Benchmark for C4H4ClN3 (P21/c)

Volume
- calculated, r2SCAN+rVV10: 10.27 Å³/atom
- expt.: 11.87 Å³/atom (294 K, diffraction)
- expt.: 11.14 Å³/atom (125 K, diffraction)